DFT results

tetragonal ZnYPd2 (space group P4/mmm) by r2SCAN -> heat of formation -0.71 eV/atom
Sn2GeSi (space group Pmm2), +0.75% biaxial strain in the (001) plane by r2SCAN -> longest Sn–neighbour distance in the first coordination sphere 2.779 Å, ε_zz (z normal to the (001) plane) -0.614 %
cubic Cu2Se (space group Pn-3m) by PET-MAD-S 1.6 (machine-learned potential) -> average volume per atom 23.2 Å3/atom [experimental value: Cu2Se (F-43m): volume = 16.60 Å³/atom (diffraction)]
orthorhombic MgAgAsO4 (space group Cmcm) by MACE-MPA-0+D3(BJ) (machine-learned potential) (remark: without LO-TO splitting) -> highest optical phonon frequency at Γ 855 cm⁻¹